Computed values

ZnGaAlO$_{4}$ [Imma], +3% biaxial strain in the (100) plane
functional: r²SCAN
atomic volume: 10.3 Å3/atom

InAlO$_{3}$ [R32], -3% biaxial strain in the (0001) plane
functional: HSE06@PBE
calculated VBM–CBM gap: 4.56 eV

LiInO$_{2}$ [P4/nmm]
functional: SevenNet-0+D3(BJ) (machine-learned potential)
C$_{44}$: 23.90 GPa

CuAgB$_{2}$H$_{8}$ [P3m1]
functional: PET-MAD-S 1.6 (machine-learned potential)
remark: without LO-TO splitting
highest phonon wavenumber at q = 0 (without LO–TO splitting): 2475 1/cm

LaBiAl$_{2}$O$_{6}$ [P4/mmm]
functional: HSE06@PBE
calculated smallest valence-to-conduction band gap at the same k-point: 4.790 eV

Y2CoGa8 [P4/mmm]
functional: PBE
lattice constant a: 4.245 Å
c-axis length: 11.15 Å
ρ: 6.567 g/cm³
mean nearest-neighbor separation: 2.764 Å
shortest Ga–neighbor distance in the first coordination shell: 2.485 Å
first-shell Ga bond distance (max.): 3.037 Å
experiment: a = 4.249, c = 11.053 Å (tetragonal Ho2CoGa8 type, powder XRD)

YB$_{6}$ [Pm$\bar{3}$m]
functional: PBEsol
Fermi-level density of states: 0.123 states/eV per atom

ZrSiS [P4/nmm], +0.8% biaxial strain in the (110) plane
functional: PET-MAD-S 1.6 (machine-learned potential)
atomic volume: 17.3 Å3/atom
experiment: unstrained ZrSiS (P4/nmm): volume = 16.86 Å³/atom (diffraction)

TiSi [Cmmm], +4.5% biaxial strain in the (010) plane, other dimensions held
functional: PBEsol
D(E) averaged from about 0.2 eV below to about 0.2 eV above E$_{F}$: 0.569 states/eV per atom
strain energy per atom: 53.65 meV/atom
mean in-plane stress (negative in compression): 12.79 GPa

NbV$_{3}$O$_{8}$ [Cmmm], +1.12% shear strain between [001] and [010]
functional: MACE-MPA-0 (machine-learned potential)
strain energy per atom: 0.356 meV/atom
shear stress: 0.923 GPa

Co$_{2}$NiAg$_{2}$CuAl$_{6}$ [Pmm2]
functional: PBE
D(E) averaged from about 0.4 eV below to about 0.4 eV above E$_{F}$: 0.354 states/eV per atom
spin polarization P close to the Fermi level: -4.86 %
largest local magnetic moment (spin contribution): 0.532 μB

CdZnCl$_{4}$, 2D slab
functional: HSE06
calculated VBM–CBM gap: 5.50 eV

w-BAs
functional: PBE
lattice constant a: 3.389 Å
c-axis length: 5.608 Å
ρ: 5.103 g/cm³
mean nearest-neighbor separation: 2.080 Å
shortest B–neighbor distance in the first coordination shell: 2.080 Å
first-shell B bond distance (max.): 2.099 Å
experiment: BAs (zincblende, F-43m): density = 5.22 g/cm³ (300 K)

W$_{4}$S$_{3}$Se$_{5}$ [P3m1], +1.5% uniaxial strain along [0001]
functional: LDA
electron effective mass: 0.36 mₑ

YTaAg$_{2}$Cu$_{8}$ [R3m]
functional: PBE
atomic volume: 14.5 Å3/atom

MnVAs$_{2}$Br$_{2}$ [Pm]
functional: PBEsol
shortest As–neighbor distance in the first coordination shell: 2.372 Å
first-shell As bond distance (max.): 2.422 Å

Ag$_{5}$Cl$_{4}$Br [I4/mmm]
functional: PBEsol
frequency of the lowest Γ-point optical mode (negative values denote imaginary frequencies): 18.29 1/cm
mean electronic dielectric constant ε$_{∞}$: 5.721

cubic AlSb, -3.6% biaxial strain in the (001) plane
functional: PET-MAD-S 1.6+D3(BJ) (machine-learned potential)
strain energy per atom: 17.89 meV/atom
mean in-plane stress (negative in compression): -2.935 GPa

ZnCdTe$_{2}$ [P$\bar{4}$m2], +3.6% biaxial strain in the (001) plane
functional: PBE0
calculated VBM–CBM gap: 2.44 eV

Na$_{2}$SrSnO$_{4}$ [P$\bar{6}$m2]
functional: PBE
remark: doubtful
reciprocal of the direction-averaged inverse hole effective mass: 2.921 mₑ

MgGeTe$_{3}$ [Pm], +2.4% biaxial strain in the (001) plane
functional: rev-vdW-DF2
calculated smallest valence-to-conduction band gap at the same k-point: 0.381 eV

galena (PbS) [Fm-3m], +1% biaxial strain in the (001) plane
functional: PBE
atomic volume: 27.6 Å3/atom
experiment: unstrained PbS (Fm-3m): volume = 26.15 Å³/atom (diffraction)

CdZn$_{2}$O$_{3}$ [P3m1], +1% biaxial strain in the (0001) plane
functional: PBE
lattice constant a: 3.406 Å
c-axis length: 16.55 Å
ρ: 5.814 g/cm³
mean nearest-neighbor separation: 2.026 Å
shortest Cd–neighbor distance in the first coordination shell: 2.169 Å
first-shell Cd bond distance (max.): 2.235 Å

Sc$_{5}$InN$_{6}$ [Cmmm], -0.75% biaxial strain in the (100) plane
functional: optB88-vdW
remark: doubtful
reciprocal of the direction-averaged inverse hole effective mass: 0.348 mₑ

HfSi5C6 [P3m1]
functional: LDA
calculated smallest valence-to-conduction band gap at the same k-point: 1.233 eV

hcp Au [P63/mmc], +0.5% biaxial strain in the (11-20) plane
functional: EAM (force field)
frequency of the lowest Γ-point optical mode (negative values denote imaginary frequencies): 47.87 1/cm

SnC [R3m], -0.75% biaxial strain in the (0001) plane
functional: PBE
electron effective mass: 0.08 mₑ

Te3SeO12 [P4/m], at 10 GPa
functional: r²SCAN
atomic volume: 11.5 Å3/atom

BaSrZr2O6 [Amm2]
functional: PBEsol
atomic volume: 14.4 Å3/atom

NaBiS2 [P4/mmm], at 2 GPa
functional: r²SCAN
dilatation ΔV/V: -2.974 %

zinc-blende ZnSe [F-43m], -2% uniaxial strain along [111]
functional: PBEsol
calculated VBM–CBM gap: 1.17 eV
experiment: unstrained ZnSe (F-43m): band gap = 2.7 eV (bulk)

barium monoferrite (BaFe$_{2}$S$_{4}$), +0.8% biaxial strain in the (001) plane
functional: r²SCAN
lattice constant a: 7.802 Å
c-axis length: 5.332 Å
ρ: 3.861 g/cm³
mean nearest-neighbor separation: 2.377 Å
shortest Ba–neighbor distance in the first coordination shell: 3.326 Å
first-shell Ba bond distance (max.): 4.122 Å
experiment: unstrained BaFe2S4 (β, I4/m): a = 7.678, c = 5.292 Å